Computed values

According to PET-OMat-S (machine-learned potential), cubic RbCdF₃ (Pm-3m) has an average volume per atom of 18 Å³/atom.
At the SevenNet-l3i5 (machine-learned potential) level, Cu3S2Se (P-6m2) (+1.2% uniaxial strain along [0001]) shows an average volume per atom of 18 Å³/atom.
According to DFT (LDA), Al₂In₂BiAs₂Sb (Pmm2) (ε_[010] = -2%, uniaxial) has an average volume per atom of 28 Å³/atom.
At the DFT (PBEsol) level, LaTi₂TaO₈ (I-4m2) shows an average volume per atom of 13 Å³/atom.
At the SevenNet-0 (machine-learned potential) level, Co2Ni3Cu3 (P4mm) (+2% biaxial strain in the (110) plane) shows an average volume per atom of 11 Å³/atom.
At the PET-OMat-S+D3(BJ) (machine-learned potential) level, In₂SeS (P3m1) (33% unlike-species pairs, P3m1 ordering) shows an average volume per atom of 28 Å³/atom.
According to PET-OMAD-S (machine-learned potential), GeSi₃C₃Sn (Cm) has an average volume per atom of 14 Å³/atom.
At the DFT (PBEsol) level, WTeReO9 (P3m1) shows an average volume per atom of 14 Å³/atom.
According to DFT (PBE), Sr₂RuO₂S₂ (Imm2) has an average volume per atom of 19 Å³/atom.
At the DFT (PBEsol) level, KYS2 (R-3m) shows an average volume per atom of 25 Å³/atom. Experiment gives KYS2 (R-3m) a volume of 25.54 Å³/atom (293 K, diffraction).
At the DFT (PBEsol) level, Hf₂GeTiO₈ (Pmm2) shows an average volume per atom of 10 Å³/atom.
According to DFT (LDA), InAlN₂ (P3m1) (ε_biax = +1% in the (0001) plane) has an average volume per atom of 13 Å³/atom.
At the PET-OMat-S (machine-learned potential) level, SnGe₂Te₃ (P-3m1) (ε_biax = +2% in the (0001) plane) shows an average volume per atom of 29 Å³/atom.
According to rev-vdW-DF2, ScZnInO₄ (R3m) has an average volume per atom of 13 Å³/atom.
According to DFT (r2SCAN), hcp Co (P63/mmc) has an average volume per atom of 11 Å³/atom. In the lab, Co (P63/mmc) shows a volume of 11.07 Å³/atom (diffraction).
At the DFT (PBE) level, Cs₂PbO₃ (Cmc2₁) (ε_[001] = +2%, uniaxial) shows an average volume per atom of 24 Å³/atom.
According to PET-OMAD-S (machine-learned potential), stage-1 LiC₆ (ε_biax = -3% in the (0001) plane) has an average volume per atom of 8 Å³/atom.
According to DFT (r2SCAN), Ge₅Si₁₁ (Pm) (ε_biax = -1% in the (001) plane) has an average volume per atom of 21 Å³/atom.
According to PET-MAD-S 1.6 (machine-learned potential), TaNbB₂ (Amm2) (ε_[100] = +2%, uniaxial) has an average volume per atom of 11 Å³/atom.
According to PET-MAD-S 1.6 (machine-learned potential), Sn₂GeSeTe₂ (P3m1) (ε_biax = +1% in the (0001) plane) has an average volume per atom of 30 Å³/atom.
At the DFT (r2SCAN) level, Cd₄HgTe₅ (Imm2) shows an average volume per atom of 35 Å³/atom.
At the PET-MAD-S 1.6 (machine-learned potential) level, Y₂In₃N₅ (Immm) shows an average volume per atom of 13 Å³/atom.
At the PET-OMat-S (machine-learned potential) level, Ti₃In₂Ga₃ (P-6m2) shows an average volume per atom of 19 Å³/atom.
At the MACE-MPA-0 (machine-learned potential) level, Bi₂AlFeO₆ (R3) (ε_[0001] = -1.5%, uniaxial) (remark: not the ground state) shows an average volume per atom of 12 Å³/atom.
According to MACE-MPA-0 (machine-learned potential), Ba2LaCu3O7 (Pmmm) has an average volume per atom of 14 Å³/atom.
At the CHGNet 0.3.0 (machine-learned potential) level, BaSrZr₂O₆ (P4/mmm) shows an average volume per atom of 15 Å³/atom.
According to CHGNet 0.3.0 (machine-learned potential), WTi3CN3 (P3m1) (+1% uniaxial strain along [11-20]) has an average volume per atom of 10 Å³/atom.
At the r2SCAN+D3(BJ) level, YPaO₄ (I4₁/amd) (ε_biax = +4.5% in the (001) plane) shows an average volume per atom of 14 Å³/atom.
At the CHGNet 0.3.0 (machine-learned potential) level, MoSi2-type Cr₂Al shows an average volume per atom of 13 Å³/atom.
At the DFT (PBEsol) level, ScAlO₃ (Cm) shows an average volume per atom of 11 Å³/atom. Experiment gives ScAlO3 (Pnma) a volume of 9.30 Å³/atom (283 K, diffraction).
According to DFT (r2SCAN), BaSr2Sn3O9 (P4/mmm) (+2.4% uniaxial strain along [110]) has an average volume per atom of 14 Å³/atom.
According to GFN1-xTB (tight binding), Sn₅Si₃ (R3m) has an average volume per atom of 29 Å³/atom.